Computed values

| compound | space group | system | theory | remark | magnetization M [μB per atom] | measured |
|---|---|---|---|---|---|---|
| rhombohedral BaFe2ZrO6 | R3 | - | SCAN | - | 0.00 | - |
| HfMn3Fe3Ge6 | P2 | -1% uniaxial strain along [100] | GGA-PBEsol | - | 0.74 | - |
| orthorhombic ScVSn2 | Pmn21 | (001)-layered antiferromagnetic order | GGA-PBEsol | - | 0.00 | - |
| TiMoCoNi | F-43m | on the lattice of TiMoCoAl | GGA-PBE | - | 0.18 | - |
| ilmenite-type manganese metastannate | - | under uniaxial strain of +0.75% in the [1-100] direction | DFT-LDA | - | 0.00 | - |
| rhombohedral Sc2Fe17C3 | R-3m | - | GGA-PBEsol | - | 1.31 | - |
| monoclinic cuprous chromite (CuCrO2) | C2/m | +2.4% uniaxial deformation along [001], cell otherwise fixed | r²SCAN | - | 0.00 | - |
| rhombohedral K2Mn3ZrF12 | R-3m | - | r²SCAN | - | 0.28 | - |
| Eu3Rh3Sb4 | I-43d | - | PBE+U | - | 0.00 | - |
| rhombohedral CuZn4O5 | R3m | - | GGA-PBEsol | - | 0.04 | - |
| V2S2SeTe | P3m1 | - | PBE+D3(BJ) | - | 0.28 | - |
| tetragonal Mn4SeTe3 | P4mm | - | rev-vdW-DF2 | - | 0.00 | - |
| CaCu5-type LaCo5 | - | - | GGA-PBEsol | - | 1.13 | saturation moment per atom = 1.18 μB (CaCu5 type) |
| orthorhombic MoRu2IrO8 | Pmmm | - | GGA-PBE | - | 0.08 | - |
| cubic MnPd2Ge | Fm-3m | at the lattice parameters of MnCo2Ge | r²SCAN | - | 0.99 | unstrained MnPd2Ge (L2_1, Fm-3m): saturation moment per atom = 0.8 μB (additional phase present) |
| tetragonal FeCoPdNi | P4mm | - | r²SCAN | - | 1.46 | Fe0.25Co0.25Ni0.25Pd0.25 (alloy, Fm-3m): saturation moment per atom = 1.478 μB (magnetization isotherm at 50 K) |
| L11 CoPt | - | -4.5% uniaxial deformation along [0001], cell otherwise fixed | GGA-PBE | - | 1.04 | unstrained CoPt (tetragonal, P4/mmm): saturation moment per atom = 1.18 μB (low temperature) |
| trigonal Zr2VN3 | P-3m1 | at the lattice parameters of Zr2NbN3 | DFT-LDA | - | 0.00 | - |
| monoclinic MgCo3O4 | P2/m | under uniaxial strain of -2.4% in the [010] direction | GGA-PBEsol | - | 0.00 | - |
| trigonal EuSr3Ta2O9 | P-3m1 | - | PBE+U | - | 0.47 | - |
| cubic MnFeIn4O8 | F-43m | +1% (001) biaxial strain | PW91 | not the ground state | 0.65 | - |
| rhombohedral Cs4CdNi3F12 | R-3m | - | rSCAN | - | 0.30 | - |
| rhombohedral CoCu | R-3m | - | DFT-LDA | - | 0.70 | - |
| cubic perovskite barium ruthenate | Pm-3m | - | DFT-LDA | - | 0.31 | saturation moment per atom = 0.16 μB (3C cubic perovskite) |